crystal; symmetry; case; functional; remark; result; measured
Pb2STe; R-3m; 38% unlike-species pairs, R-3m ordering; HSE06 hybrid DFT; -; heat of formation -0.49 eV per atom; -
TaPt2Al2Ge; I4/mmm; -; MS0; doubtful: it includes the strain energy of another functional's geometry; heat of formation -0.60 eV per atom; -
CsCl-type indium monotelluride; -; 3 GPa; HSE06 hybrid DFT; -; "D(E) averaged from about 0.2 eV below to about 0.2 eV above EF 0.416 states/eV per atom; Fermi-surface average of vF 9.927 10⁵ m/s"; -
Sr2Y2O2S3; C2/m; on the lattice of Sr2Bi2O2S3; HSE06 hybrid DFT; -; calculated band-gap energy 3.29 eV; -
Pb5Zn2Se2Te5; R3m; -; r2SCAN meta-GGA; -; hole conductivity effective mass (directional harmonic mean) 1.070 m0; -
LaAg5Se4; C2/m; -0.8% isotropic strain within the (100) plane; MACE-MPA-0 (machine-learned potential); -; "strain energy 0.529 meV/atom; mean in-plane normal stress in the tension-positive convention -0.420 GPa"; -
Nb8Fe; Fmmm; -; HSE06 hybrid DFT; -; heat of formation 0.15 eV per atom; -
Be2HgZn2Te5; I-4m2; -; evGW0@r2SCAN; -; calculated smallest direct gap 2.239 eV; -
Y2Mo2O7; Fd-3m; +1.6% uniaxial strain parallel to [001]; r2SCAN meta-GGA; -; "D(E) averaged from about 0.4 eV below to about 0.4 eV above EF 0.222 states/eV per atom; spin polarization near EF 99.97 %; largest local magnetic moment (spin contribution) 1.765 Bohr magnetons; strain energy 2.338 meV/atom; axial stress under uniaxial loading (tensile positive) 4.019 GPa"; -
Pb2SnO4 (lead-tin yellow type I); I4/mmm; -; GLLB-SC; -; calculated smallest direct gap 4.043 eV; -
Mo3Se4Te2; P3m1; -; TM; doubtful: it includes the strain energy of another functional's geometry; heat of formation -0.58 eV per atom; -
Nb2Si3C5; I-4m2; -3.6% isotropic strain within the (001) plane; PBEsol+DMFT; -; "largest lasting magnetic moment of any d shell in the paramagnetic regime 0.107 Bohr magnetons; highest instantaneous on-site magnetic moment of the d electrons 1.625 Bohr magnetons; QP mass enhancement 1.063"; -
CrFe3; Pmmn; -; DFT (PBEsol); -; B0 311 GPa; -
K3Ca2F7; I4/mmm; -; GW (G0W0 from HSE06); -; "calculated smallest direct gap 10.39 eV; 50th-percentile optical transition energy 21.21 eV"; -
HgAlGaSe2Te2; C2; -; DFT (PBEsol); -; mean atomic volume 28.6 Å³ per atom; -
TiPd2; I4/mmm; +1.5% uniaxial strain parallel to [100]; MACE-MPA-0 (machine-learned potential); -; "strain energy -0.097 meV/atom; axial stress under uniaxial loading (tensile positive) -0.130 GPa"; -
PbC2O4 (lead oxalate); C2/c; +1.6% isotropic strain within the (010) plane; rev-vdW-DF2; -; mean atomic volume 13.5 Å³ per atom; -
Ga7AlAs2Sb6; Pm; +1.6% biaxial strain in the (001) plane; r2SCAN meta-GGA; -; "cell parameter a 8.672 Å; unit cell dimension b 4.336 Å; c lattice constant 11.84 Å; calculated density 5.205 g/cm^3; ⟨dNN⟩ 2.581 Å; minimum first-shell distance around Sb 2.624 Å"; -
NaBiZr2O6; C2/m; -; MACE-MPA-0 (machine-learned potential); -; B0 55 GPa; -
PSiF7; P-1; -; r2SCAN+rVV10; doubtful; hole conductivity effective mass (directional harmonic mean) 7.764 m0; -
InAlPBi; P3m1; -; DFT (PBEsol); -; frequency of the lowest Γ-point optical mode (negative values denote imaginary frequencies) 17.23 cm⁻¹; -
SnSi7C3Ge5; R3m; +0.75% shear strain between [1-100] and [11-20]; r2SCAN meta-GGA; -; "D(E) averaged from about 0.4 eV below to about 0.4 eV above EF 0.087 states/eV per atom; strain energy 0.195 meV/atom; τ 0.455 GPa"; -
Al5P2AsSb2; Imm2; 6 GPa; mBJ; -; hole conductivity effective mass (directional harmonic mean) 0.315 m0; -
coesite (silica); -; -1% isotropic strain within the (100) plane; mBJ; -; calculated smallest direct gap 8.358 eV; unstrained SiO2 (P42/mnm): optical gap 8.75 eV (single crystal, 290 K, optical absorption threshold)
TiIr; P4/mmm; sheared by +5.4% between the [001] and [100] axes; r2SCAN meta-GGA; -; "⟨dNN⟩ 2.652 Å; minimum first-shell distance around Ir 2.652 Å; longest Ir bond length in the first coordination shell 2.921 Å"; -
BaCaHgP2; P1; 57% unlike-species pairs, P1 ordering; r2SCAN meta-GGA; -; calculated band-gap energy 0.70 eV; -
Zn2CdSe3; Cmc2_1; keeping the Zn2CdS3 lattice; DFT (PBEsol); -; hole conductivity effective mass (directional harmonic mean) 0.275 m0; -
FeGa2Al6; P-62m; -; r2SCAN meta-GGA; -; "C13 63.08 GPa; C33 102.4 GPa; C44 44.17 GPa; largest local magnetic moment (spin contribution) 0.808 Bohr magnetons; Voigt-Reuss-Hill Poisson ratio ν_VRH 0.287; longitudinal sound speed in the polycrystalline material 5.893 km s⁻¹"; -
Ir4Al5Ge; Cmmm; -; r2SCAN meta-GGA; -; calculated band-gap energy 0.00 eV; -
Hf2ZrMoSe8; C2/m; -; BEEF-vdW; -; "D(E) averaged from about 0.4 eV below to about 0.4 eV above EF 0.390 states/eV per atom; spin polarization near EF 32.99 %; largest local magnetic moment (spin contribution) 1.271 Bohr magnetons"; -
VWCN; P3m1; -0.8% uniaxial strain parallel to [1-100]; DFT-LDA; -; D(E) averaged from about 0.2 eV below to about 0.2 eV above EF 0.551 states/eV per atom; -
PdPt6; C2/m; -; PET-OMat-S (machine-learned potential); -; "arithmetic mean of the Voigt and Reuss shear moduli 42.48 GPa; polycrystalline Young's modulus (Hill) 120.2 GPa; Voigt-Reuss-Hill Poisson ratio ν_VRH 0.414; longitudinal sound speed in the polycrystalline material 3.866 km s⁻¹; speed of sound (shear waves, polycrystal) 1.477 km s⁻¹; elastic Debye temperature θD 199.8 K"; -